Calculated properties

B1 F2 (P21/c), at 4 GPa
functional: rVV10
atomic volume: 11.0 A^3/atom
measured: B1 F2 (P21/c) at ambient pressure: volume = 14.07 Å³/atom (diffraction)

Mg4Se3O (Pm-3m)
functional: PBEsol+D3
atomic volume: 18.0 A^3/atom

Mo4 Ti3 (R-3m)
functional: EAM (force field)
atomic volume: 16.3 A^3/atom

Mn1 Ni5 (Cmmm)
functional: HISS
remark: doubtful
atomic volume: 12.6 A^3/atom

Al1 Ga1 N1 P1 (P3m1)
functional: PET-OMat-S (machine-learned potential)
atomic volume: 15.9 A^3/atom

3R-tungsten(IV) sulfide (R3m), +1.2% uniaxial strain along [11-20]
functional: r2SCAN+D3(BJ)
atomic volume: 18.1 A^3/atom
measured: unstrained WS2 (R3m): volume = 17.74 Å³/atom (diffraction)

Ge2 La1 Ru2 Zn1 (P4mm)
functional: PBEsol
atomic volume: 18.8 A^3/atom

Bi1 Na1 Sr1 Zn1 (F-43m)
functional: LDA
atomic volume: 27.2 A^3/atom

Ti5Ru (Cmmm)
functional: HISS
atomic volume: 16.1 A^3/atom

Ge1 K1 Mg3 P4 Rb1 (P2)
functional: r2SCAN
atomic volume: 25.2 A^3/atom

Cu2CdGeTeSSe2 (Cm)
functional: HISS+SOC
atomic volume: 23.5 A^3/atom

Co3GeAl2 (P4/mmm)
functional: MACE-MPA-0 (machine-learned potential)
atomic volume: 11.7 A^3/atom

Al2B3N5 (Imm2), -2% biaxial strain in the (001) plane
functional: PBEsol
atomic volume: 7.4 A^3/atom

MoFe2GaN (P4/mmm)
functional: r2SCAN
atomic volume: 11.9 A^3/atom

NiAs-type SnCu, +2.4% biaxial strain in the (10-10) plane
functional: HSE03
atomic volume: 19.4 A^3/atom
measured: unstrained SnCu (P63/mmc): volume = 19.33 Å³/atom (diffraction)

Cu1 Li1 S1 (F-43m)
functional: r2SCAN
atomic volume: 14.1 A^3/atom

MgZnO2 (R3m), at 4 GPa
functional: PBEsol
atomic volume: 11.5 A^3/atom

CuAlSSe (I212121)
functional: r2SCAN
atomic volume: 19.9 A^3/atom

stannite Ag2CdSnSe4, +4.5% biaxial strain in the (110) plane
functional: GAM
atomic volume: 32.7 A^3/atom

β-gold monoselenide (C2/m), +0.5% uniaxial strain along [001]
functional: r2SCAN+D3(BJ)
atomic volume: 23.5 A^3/atom
measured: unstrained AuSe (C2/m): volume = 23.02 Å³/atom (diffraction)

Y2TeSe3 (P-4m2)
functional: vdW-DF-cx
atomic volume: 23.9 A^3/atom

ordered Mg0.5Zn0.5Pd (Cmmm)
functional: PBEsol
atomic volume: 14.4 A^3/atom

Cd1 Hg1 La1 Sc1 (F-43m)
functional: HSE03
atomic volume: 26.4 A^3/atom

Hg1 I1 O2 Sb1 (P21/m)
functional: r2SCAN+rVV10
atomic volume: 22.9 A^3/atom